Computed values

arsenopyrite FeAsS / PBEsol / volume 13.9 A^3/atom [experiment: volume = 14.62 Å³/atom (diffraction)]
Li$_{2}$SiN$_{2}$ in I4/mmm / r2SCAN / volume 13.7 A^3/atom
rocksalt BaSe in Fm$\bar{3}$m, -0.5% biaxial strain in the (001) plane / PBEsol / volume 35.0 A^3/atom [experiment: unstrained BaSe (Fm-3m): volume = 35.94 Å³/atom (diffraction)]
B20 TcSi / PBEsol / volume 13.2 A^3/atom